Calculated properties

When rock-salt PbSe (space group Fm-3m) is calculated with DFT (PBEsol), the V/N is 28.3 A^3/atom. Measurements on PbSe (Fm-3m) find a volume of 28.45 Å³/atom (120 K, diffraction).
We ran DFT (PBE) on calcium silver arsenide (CaAgAs) (space group P-62m) and found that its V/N is 21.8 A^3/atom. In experiments on CaAgAs (P-62m), the volume is 21.32 Å³/atom (diffraction).